First-principles data

Crystal & Space group & System & Method & Remark & Calculated minimum direct energy gap [eV] & measured \\
\hline
ordered GaTe$_{0.5}$Se$_{0.5}$ & P6$_3$mc, no. 186 & freestanding sheet, thickness of 2 layers & HSE06@PBE & - & 1.640 & GaTe0.5Se0.5 (alloy, monoclinic, C2/m): band gap = 1.8 eV (nanostructure, photoluminescence) \\
Cd2SSe & Pmn21 & - & HSE06@PBE & - & 1.520 & - \\
ordered Hf$_{0.5}$Zr$_{0.5}$O$_2$ & Pc, no. 7 & - & HSE06@PBE & - & 6.235 & - \\
rutile-type SiO$_2$(110) surface & - & 8.9 Å thick layer & PBE+D3 & - & 3.577 & bulk SiO2 (P42/mnm): optical gap = 8.75 eV (single crystal, 290 K, optical absorption threshold) \\
orthorhombic GeSe & - & - & DFT-LDA & - & 0.576 & smallest direct gap = 1.15 eV (single crystal, room-temperature absorption) \\
In2SeS & P-3m1 & sheet, 3 layers & HSE06@PBE & - & 1.635 & - \\
ordered TiS$_{1.5}$Se$_{0.5}$ & Cm, no. 8 & freestanding sheet, thickness of 3 layers & PBE+rVV10L & - & 0.224 & - \\
cubic SrF$_2$(111) surface & - & 10.0 Å thick layer & PBEsol+D3(BJ) & - & 6.986 & - \\
Na$_6$PbO$_5$(100) surface & I4mm, no. 107 & 11.7 Å thick layer & HSE06 hybrid DFT & - & 0.872 & - \\
PbSb$_2$Te$_4$ & R$\bar{3}$m, no. 166 & - & DFT-LDA & doubtful: the gap is so narrow that the bands may be crossed or inverted & 0.108 & - \\
LaSi$_2$NbO$_8$(100) surface & I$\bar{4}$m2, no. 119 & 7.0 Å thick layer & DFT (PBE) & - & 2.558 & - \\
wurtzite GaN & P63mc & (10-10) surface, 8.4 Å film & DFT (PBE) & - & 1.546 & bulk GaN (hexagonal, P63mc): band gap = 3.4 eV \\
GaSe & P$\bar{6}$m2, no. 187 & freestanding sheet, 1-layer-thick film & HSE06@PBE & - & 2.954 & bulk GaSe (2H epsilon layered hexagonal, P-6m2): smallest direct gap = 2.02 eV (300 K, optical absorption) \\
CdZnSSe & R3m, no. 160 & - & HSE06 hybrid DFT & - & 2.294 & Cd0.5Zn0.5S0.5Se0.5 (wurtzite, P63mc): band gap = 2.43 eV (film, 300 K, optical transmission) \\
PbSi$_3$C$_4$ & P3m1, no. 156 & - & HSEsol & - & 2.064 & - \\
tetragonal AgO & - & - & DFT (PBEsol) & doubtful: the gap is so narrow that the bands may be crossed or inverted & 0.371 & - \\
In2TeSe & R3m & sheet, 1 layer & r2SCAN+D3(BJ) & - & 1.584 & - \\
ordered Sn$_{0.5}$Ge$_{0.5}$O$_2$(100) surface & I$\bar{4}$m2, no. 119 & 3.9 Å thick layer & HSE06@PBE & - & 4.164 & - \\
Al5PAs4 & I-4 & (100) surface, 8.9 Å film & HSE06@PBE & - & 0.776 & - \\
trirutile-type MgTa$_2$O$_6$(001) surface & - & 4.6 Å thick layer & DFT-LDA & - & 1.467 & bulk MgTa2O6 (P42/mnm): band gap = 4.28 eV (absorption edge in optical transmission) \\
Sc$_3$InAlN$_5$(010) surface & Imm2, no. 44 & 4.5 Å thick layer & revTPSS & - & 1.200 & - \\
SrCaSbI & P4/mmm & (110) surface, 6.6 Å film & DFT (PBEsol) & - & 0.796 & - \\
2H-SiC(11$\bar{2}$0) surface & - & 6.2 Å slab, dangling bonds saturated with H & r2SCAN meta-GGA & - & 3.841 & bulk SiC (3C, F-43m): smallest direct gap = 6.0 eV (298 K) \\
ZrOSe(100) surface & P4/nmm, no. 129 & 5.5 Å thick layer & GLLB-SC & - & 1.843 & - \\